{"formula": "orthorhombic Be4SiO6", "sg": "C222", "xc": "HSE06", "theoretical smallest direct gap [eV]": 8.53}
{"formula": "trigonal lead(IV) sulfide(0001)", "sg": "P-3m1", "xc": "r2SCAN+rVV10", "surface energy γ [J/m²]": 0.15}
{"formula": "monoclinic Ti3CuBi2Sr2O12", "sg": "C2", "xc": "r2SCAN", "mass density [g cm⁻³]": 6.64, "formation energy ΔE_cp relative to the most competing phases [meV/atom]": 45, "E_coh per atom [eV atom⁻¹]": 5.60}
{"formula": "trigonal MgSi10C10", "sg": "P3m1", "case": "temperature: 300", "xc": "Boltzmann equation in PET-MAD, on a structure that the potential relaxed and DFT didn't", "average κ_L at 300 K (MLIP, BTE) [W/(m·K)]": 108.64, "MLIP-BTE average κ_lat at 300 K with no isotope scattering [W/(m·K)]": 124.54, "mean frequency-normalised phonon linewidth at 300 K from MLIP-based Boltzmann transport [%]": 0.24, "κ_C/(κ_P + κ_C) at 300 K (phonon BTE, ML potential) [%]": 0.42, "4-phonon scattering normalised by total scattering for heat-transporting modes at 300 K (phonon Boltzmann equation, MLFF) [%]": 4.3, "mean free path above which phonons carry half of the heat at 300 K (Boltzmann transport, machine-learned potential) [nm]": 104.7}
{"formula": "orthorhombic zinc manganese tin nitride ZnMnSnN3", "sg": "C222", "xc": "r2SCAN", "total magnetic moment per atom [μB/atom]": 0.00}
{"formula": "cubic Au3Ge2Si3P6", "sg": "I-43m", "case": "temperature: 300", "xc": "Boltzmann equation in PET-MAD, on a structure that the potential relaxed and DFT didn't", "average κ_L at 300 K (MLIP, BTE) [W/(m·K)]": 0.49, "MLIP-BTE lattice thermal conductivity κ_L in the best-conducting direction at 300 K [W/(m·K)]": 0.49, "smallest eigenvalue of κ_lat (ML potential, phonon BTE, T = 300 K) [W/(m·K)]": 0.49, "MLIP-based Boltzmann-transport lattice thermal conductivity anisotropy (highest/lowest direction) at 300 K": 1.00, "MLIP-BTE average κ_lat at 300 K with no isotope scattering [W/(m·K)]": 0.50, "mean frequency-normalised phonon linewidth at 300 K from MLIP-based Boltzmann transport [%]": 5.90}
{"formula": "tetragonal sodium zinc bismuth antimonide NaZnBiSb", "sg": "I4/mmm", "xc": "r2SCAN", "mass density [g cm⁻³]": 6.18, "formation energy ΔE_cp relative to the most competing phases [meV/atom]": 119, "E_coh per atom [eV atom⁻¹]": 2.04, "total density of states (TDOS) at E_F [per eV per atom]": 0.31}
{"formula": "rhombohedral rubidium molybdenum nitride Rb3Mo2N5(01-12)", "sg": "R-3c", "xc": "r2SCAN", "E_vac − E_VBM [eV]": 2.82}
{"formula": "orthorhombic tin molybdenum oxide SnMoO4", "sg": "Pnna", "xc": "HSE06", "theoretical energy band gap [eV]": 1.98}
{"formula": "trigonal scandium nitride Sc6N7", "sg": "P-3m1", "xc": "r2SCAN", "bulk modulus K [GPa]": 202}
{"formula": "Th3P4-type La3Se4", "xc": "r2SCAN", "ΔE_f [eV atom⁻¹]": -2.30, "experiment": "formation enthalpy = -1340 kJ/mol (298 K)"}
{"formula": "orthorhombic Rh2RuTi3SiP2", "sg": "Amm2", "xc": "r2SCAN+rVV10", "mass density [g cm⁻³]": 7.23, "formation energy ΔE_cp relative to the most competing phases [meV/atom]": 26, "E_coh per atom [eV atom⁻¹]": 6.14, "total density of states (TDOS) at E_F [per eV per atom]": 0.69}
{"formula": "orthorhombic strontium gold scandium oxide Sr2AuScO4", "sg": "Pbcn", "xc": "r2SCAN", "atomic volume [Å^3/atom]": 16.6}
{"formula": "cubic titanium tungsten nitride TiW3N4(211)", "sg": "Pm-3m", "xc": "r2SCAN", "surface energy γ [J/m²]": 0.24}
{"formula": "triclinic BiPb6TlCs8O12", "sg": "P1", "xc": "HSE06", "atomic volume [Å^3/atom]": 27.9}
{"formula": "orthorhombic sodium nitride", "sg": "Pnma", "xc": "r2SCAN, at 300 K with vibrations", "V(300 K) from r2SCAN with phonon contributions [Å^3/atom]": 18.54, "experiment": "Na3N (Pm-3m): volume = 26.37 Å³/atom (293 K, diffraction)"}
{"formula": "rhombohedral PtNiS2Cl2", "sg": "R-3m", "xc": "Boltzmann equation in r2SCAN+rVV10", "remark": "without scattering by spins", "lattice thermal conductivity anisotropy κ_max/κ_min at 300 K (dispersion-corrected r2SCAN)": 41.8, "300 K lattice thermal conductivity (LTC) in the lowest-κ direction from r2SCAN Boltzmann transport calculations [W/(m·K)]": 1.01, "mean κ_lat at T = 300 K obtained by solving the phonon Boltzmann equation with r2SCAN force constants [W/(m·K)]": 28.59}
{"formula": "tetragonal AlZnCuAgSe4", "sg": "I-4", "xc": "r2SCAN", "rigidity modulus [GPa]": 18, "tensile modulus [GPa]": 50}
{"formula": "NiZrGe half-Heusler", "xc": "r2SCAN+rVV10", "ΔE_f [eV atom⁻¹]": -0.86}
{"formula": "CsCl-type silver chloride", "xc": "r2SCAN+rVV10", "atomic volume [Å^3/atom]": 19.1, "experiment": "AgCl (Fm-3m): volume = 21.33 Å³/atom (diffraction)"}
{"formula": "LaCrO4", "sg": "I41/amd", "xc": "r2SCAN+U", "mass density [g cm⁻³]": 4.71, "formation energy ΔE_cp relative to the most competing phases [meV/atom]": 2}
{"formula": "Sr3LaBi3", "sg": "Cc", "xc": "HSE06", "theoretical energy band gap [eV]": 0.96}
{"formula": "tetragonal strontium lead sulfide Sr3PbS4", "sg": "I4/mmm", "xc": "r2SCAN+rVV10", "m_e* [m_e]": 0.27}
{"formula": "orthorhombic niobium carbide Nb3C(021)", "sg": "Pmmn", "xc": "r2SCAN", "work function Φ [eV]": 3.95}
{"formula": "rhombohedral Zr2CO", "sg": "R-3m", "case": "spin-orbit: if heavy", "xc": "r2SCAN", "r2SCAN resistivity of a square wire of width 8 nm at 300 K, including any spin-orbit correction [uOhm cm]": 23.2}
{"formula": "orthorhombic lithium lanthanum oxide LiLa2O3", "sg": "Immm", "xc": "r2SCAN", "remark": "the magnetic order is undecided", "total magnetic moment per atom [μB/atom]": 0.10}
{"formula": "monoclinic titanium oxide Ti5O9", "sg": "C2/m", "xc": "PBEsol", "total magnetic moment per atom [μB/atom]": 0.00}
{"formula": "hexagonal calcium indium phosphide CaIn2P2", "sg": "P63/mmc", "xc": "r2SCAN", "r2SCAN high-frequency relative permittivity": 10.08}
{"formula": "rhombohedral cesium scandium telluride CsScTe2", "sg": "R-3m", "xc": "HSE06", "theoretical energy band gap [eV]": 1.61}
{"formula": "LiScSn", "sg": "F-43m", "xc": "HSE06", "atomic volume [Å^3/atom]": 25.1}
{"formula": "Sn3Te2Se", "sg": "Pnma", "case": "(100) surface", "xc": "r2SCAN", "surface energy γ [J/m²]": 0.11}
{"formula": "orthorhombic niobium gallium silicide NbGaSi", "sg": "Cmcm", "xc": "r2SCAN+D4", "bulk modulus K [GPa]": 163}